DFT results

r2SCAN predicts that Zr2PtNiSi4 [Pm] (+1.5% biaxial strain in the (100) plane) has an a-axis lattice constant of 5.957 Å, a b of 3.101 Å, a unit-cell edge length c of 6.985 Å, a D_calc of 7.059 g cm⁻³, a mean NN distance of 2.504 Å and a shortest center-to-vertex distance in the Ni coordination polyhedron of 2.377 Å. r2SCAN gives Zr₂Pd₂InP [I-42d, No. 122] an a-axis lattice constant of 6.171 Å, a unit-cell edge length c of 12.51 Å, a D_calc of 7.545 g cm⁻³, a mean NN distance of 2.646 Å, a shortest center-to-vertex distance in the Pd coordination polyhedron of 2.613 Å and a maximum first-shell Pd–neighbour separation r_max of 2.760 Å. PBEsol predicts that Co₂PtNi [Pmma, No. 51] (P = 2 GPa) has an a-axis lattice constant of 3.617 Å, a b of 3.563 Å, a unit-cell edge length c of 7.176 Å, a D_calc of 13.35 g cm⁻³, a mean NN distance of 2.465 Å and a shortest center-to-vertex distance in the Ni coordination polyhedron of 2.526 Å. HSE06 gives MgCd₃Te₄ [Fmm2, No. 42] an a-axis lattice constant of 9.241 Å, a b of 9.242 Å, a unit-cell edge length c of 13.07 Å, a D_calc of 5.187 g cm⁻³ and a mean NN distance of 2.813 Å. r2SCAN predicts that Ni₇AuIn₄ [P-6m2, No. 187] has an a-axis lattice constant of 4.353 Å, a unit-cell edge length c of 10.61 Å, a D_calc of 10.18 g cm⁻³ and a mean NN distance of 2.531 Å. HSE06+D3 gives C₄Br₄S₃ [P-1, No. 2] an a-axis lattice constant of 8.140 Å, a b of 8.332 Å, a unit-cell edge length c of 9.144 Å, a D_calc of 2.793 g cm⁻³, a mean NN distance of 1.706 Å and a shortest center-to-vertex distance in the S coordination polyhedron of 1.707 Å. PBEsol predicts that CrNi3 [Pmmm] (+1.5% biaxial strain in the (001) plane) has an a-axis lattice constant of 2.482 Å, a b of 3.567 Å, a unit-cell edge length c of 4.823 Å, a D_calc of 8.872 g cm⁻³, a mean NN distance of 2.402 Å and a shortest center-to-vertex distance in the Ni coordination polyhedron of 2.392 Å. r2SCAN predicts that CaTiSeO₆ [P312, No. 149] has an a-axis lattice constant of 5.006 Å, a unit-cell edge length c of 5.002 Å, a D_calc of 4.021 g cm⁻³ and a mean NN distance of 1.886 Å. PBEsol gives Cs₂HgPo₂ [C2/m, No. 12] an a-axis lattice constant of 16.88 Å, a b of 5.842 Å, a unit-cell edge length c of 5.287 Å, a D_calc of 5.729 g cm⁻³, a mean NN distance of 3.207 Å and an angle between the a and c axes of the conventional cell of 100.5 deg. HSE06+D3 gives HfPtO₄ [I4₁md, No. 109] an a-axis lattice constant of 6.636 Å, a unit-cell edge length c of 6.298 Å, a D_calc of 10.48 g cm⁻³, a mean NN distance of 2.000 Å and a minimum nearest-neighbour distance for Pt of 1.980 Å. r2SCAN gives BaCoF6 [R-3m] an a-axis lattice constant of 7.384 Å, a unit-cell edge length c of 7.115 Å, a D_calc of 4.601 g cm⁻³ and a mean NN distance of 1.966 Å. r²SCAN+D3(BJ) predicts that B₄NP₂As [Pmm2, No. 25] (P = 3 GPa) has an a-axis lattice constant of 3.072 Å, a b of 6.586 Å, a unit-cell edge length c of 5.355 Å, a D_calc of 2.975 g cm⁻³, a mean NN distance of 1.706 Å and a shortest center-to-vertex distance in the P coordination polyhedron of 1.732 Å. r2SCAN gives CrHfF₆ [I4/mmm, No. 139] (collinear AFM, moments changing sign from one (110) plane to the next) an a-axis lattice constant of 5.843 Å, a unit-cell edge length c of 8.005 Å, a D_calc of 4.193 g cm⁻³ and a mean NN distance of 1.988 Å. PBEsol predicts that Fe₃Sn₂ [R-3m, No. 166] (under biaxial strain of -3% in the (0001) plane) has an a-axis lattice constant of 5.091 Å, a unit-cell edge length c of 19.77 Å, a D_calc of 9.095 g cm⁻³, a mean NN distance of 2.532 Å, a shortest center-to-vertex distance in the Fe coordination polyhedron of 2.476 Å and a maximum first-shell Fe–neighbour separation r_max of 2.732 Å. In experiments on unstrained Fe3Sn2 (rhombohedral, R-3m), a = 5.344, c = 19.845 Å. r2SCAN gives TiGa₂ [Cmmm, No. 65] ([010] axis strained uniaxially by +1.2%) an a-axis lattice constant of 3.846 Å, a b of 12.29 Å, a unit-cell edge length c of 3.944 Å, a D_calc of 6.677 g cm⁻³, a mean NN distance of 2.663 Å and a shortest center-to-vertex distance in the Ti coordination polyhedron of 2.677 Å. PBEsol gives MgSn₂As₂ [Cmc2₁, No. 36] ([100] axis strained uniaxially by +1%) an a-axis lattice constant of 4.461 Å, a b of 16.11 Å, a unit-cell edge length c of 6.658 Å, a D_calc of 5.714 g cm⁻³, a mean NN distance of 2.774 Å and a shortest center-to-vertex distance in the As coordination polyhedron of 2.692 Å. r2SCAN predicts that V3B2 [P4/mbm] (-1.6% biaxial strain in the (001) plane) has an a-axis lattice constant of 5.615 Å, a unit-cell edge length c of 3.038 Å, a D_calc of 6.049 g cm⁻³, a mean NN distance of 2.062 Å, a shortest center-to-vertex distance in the B coordination polyhedron of 1.764 Å and a maximum first-shell B–neighbour separation r_max of 1.764 Å. When unstrained V3B2 (D5a, tetragonal, P4/mbm) is measured, a = 5.745, c = 3.032 Å. When unstrained V3B2 (tetragonal, P4/mbm) is measured, the density is 5.75 g/cm³ (theoretical (X-ray) density). r2SCAN gives Zr₆GaP₂ [P-62m, No. 189] (under biaxial strain of +3% in the (0001) plane) an a-axis lattice constant of 7.479 Å, a unit-cell edge length c of 3.722 Å, a D_calc of 6.254 g cm⁻³, a mean NN distance of 2.795 Å, a shortest center-to-vertex distance in the Ga coordination polyhedron of 2.692 Å and a maximum first-shell Ga–neighbour separation r_max of 3.090 Å. r2SCAN predicts that Ba₃Cr₂O₈ [R-3m, No. 166] (under biaxial strain of +1.5% in the (10-10) plane) has an a-axis lattice constant of 5.701 Å, a unit-cell edge length c of 21.70 Å, a D_calc of 5.176 g cm⁻³, a mean NN distance of 1.927 Å, a shortest center-to-vertex distance in the Ba coordination polyhedron of 2.656 Å and a maximum first-shell Ba–neighbour separation r_max of 2.962 Å. When unstrained Ba3Cr2O8 (hexagonal, R-3m) is measured, the density is 5.25 g/cm³ (298 K). When unstrained Ba3Cr2O8 (R-3m) is measured, a = 5.745, c = 21.388 Å (296 K, diffraction). PBEsol predicts that FeCo₆Ga₃ [P2₁/m, No. 11] ([100] axis strained uniaxially by -3%) has an a-axis lattice constant of 6.712 Å, a b of 4.050 Å, a unit-cell edge length c of 8.564 Å, a D_calc of 9.243 g cm⁻³, a mean NN distance of 2.391 Å and a shortest center-to-vertex distance in the Ga coordination polyhedron of 2.365 Å. r2SCAN gives Sr₂Pt₄SnGeSi₂ [P-4m2, No. 115] (P = 8 GPa) an a-axis lattice constant of 4.289 Å, a unit-cell edge length c of 10.13 Å, a D_calc of 10.73 g cm⁻³, a mean NN distance of 2.599 Å, a shortest center-to-vertex distance in the Si coordination polyhedron of 2.348 Å and a maximum first-shell Si–neighbour separation r_max of 2.452 Å. r2SCAN gives Nb₃Si₅C₈ [P3m1, No. 156] an a-axis lattice constant of 3.183 Å, a unit-cell edge length c of 21.59 Å, a D_calc of 4.516 g cm⁻³ and a mean NN distance of 1.937 Å. PBEsol gives Co₅Al [Amm2, No. 38] (FM state) an a-axis lattice constant of 3.993 Å, a b of 2.553 Å, a unit-cell edge length c of 12.69 Å, a D_calc of 8.257 g cm⁻³ and a mean NN distance of 2.428 Å. PBE+U predicts that RbMnPO4 [P21] has an a-axis lattice constant of 9.106 Å, a b of 5.515 Å, a unit-cell edge length c of 9.378 Å and an angle between the a and c axes of the conventional cell of 90.50 deg. In experiments on RbMnPO4 (P21), a = 8.948, b = 5.451, c = 9.165 Å (295 K, powder X-ray diffraction, on the paper's own axes). r2SCAN predicts that D019 Ti3In [P63/mmc] (+1% biaxial strain in the (0001) plane) has an a-axis lattice constant of 5.962 Å, a unit-cell edge length c of 4.746 Å, a D_calc of 5.876 g cm⁻³, a mean NN distance of 2.926 Å, a shortest center-to-vertex distance in the Ti coordination polyhedron of 2.922 Å and a maximum first-shell Ti–neighbour separation r_max of 3.009 Å. Measurements on unstrained Ti3In (D0_19 (Ni3Sn type), P63/mmc) find a = 5.89 Å (298 K, X-ray diffraction). r2SCAN predicts that hcp Mg (under biaxial strain of +2% in the (0001) plane) has an a-axis lattice constant of 3.235 Å and a maximum first-shell Mg–neighbour separation r_max of 3.235 Å. When unstrained Mg (hcp, P63/mmc) is measured, a = 3.209, c = 5.211 Å. HSE06 predicts that Ruddlesden–Popper Li₂SrNb₂O₇ [I4/mmm, No. 139] (under biaxial strain of -0.5% in the (001) plane) has an a-axis lattice constant of 3.917 Å, a unit-cell edge length c of 18.28 Å, a D_calc of 4.728 g cm⁻³, a mean NN distance of 2.020 Å, a shortest center-to-vertex distance in the Li coordination polyhedron of 2.051 Å and a maximum first-shell Li–neighbour separation r_max of 2.051 Å. As measured, unstrained Li2SrNb2O7 (I4/mmm) has a = 3.958, c = 18.011 Å (diffraction). r2SCAN predicts that In4NP2As [Pm] has an a-axis lattice constant of 6.612 Å, a b of 4.029 Å, a unit-cell edge length c of 7.038 Å, a D_calc of 5.405 g cm⁻³, a mean NN distance of 2.379 Å and an angle between the a and c axes of the conventional cell of 90.38 deg. HSE06+D3 gives CO2 [Pbcn] (remark: doubtful: two programs disagree under rVV10) an a-axis lattice constant of 4.861 Å and a b of 6.431 Å. r2SCAN gives Sc₅S₆ [C2/m, No. 12] an a-axis lattice constant of 6.371 Å, a b of 11.02 Å, a unit-cell edge length c of 6.357 Å, a D_calc of 3.294 g cm⁻³, a mean NN distance of 2.586 Å and an angle between the a and c axes of the conventional cell of 109.5 deg. r2SCAN gives In6AlP3As4 [R3m] (at 2 GPa) an a-axis lattice constant of 3.864 Å, a unit-cell edge length c of 67.57 Å, a D_calc of 6.321 g cm⁻³, a mean NN distance of 2.724 Å, a shortest center-to-vertex distance in the As coordination polyhedron of 2.781 Å and a maximum first-shell As–neighbour separation r_max of 2.823 Å. r2SCAN predicts that NbMoN2 [P-6m2] has an a-axis lattice constant of 2.912 Å, a unit-cell edge length c of 5.701 Å, a D_calc of 8.604 g cm⁻³ and a mean NN distance of 2.195 Å.